Calculated properties

Formula & Space group & System & Method & Remark & Result & observed \\
\hline
Ac$_{2}$CoSnO$_{6}$ & C2/m & neutral O vacancy (V$_{O}$) (5-fold site), 30-site supercell & r²SCAN & not the ground state & cell spin magnetic moment 9 μ_B; largest local magnetic moment (spin contribution) 2.598 μ_B & - \\
La$_{2}$YSb$_{2}$ & P4/mbm & Sn dopant on a Sb site (Sn$_{Sb}$), 1/16 substitution & LDA & doubtful: it includes the strain energy of another functional's geometry & ΔE$_{sub}$ 0.67 eV & - \\
HfTaC$_{2}$ & P4/nmm & (100) surface plane, 6.4 Å thick & HSE06 & doubtful: it includes the strain energy of another functional's geometry & surface energy 3.75 J m-2 & - \\
U$_{2}$Ni$_{2}$Sn & P4/mbm & - & LDA & - & computed electronic band gap 0.00 eV & band gap = 0 eV (a metal, no gap) \\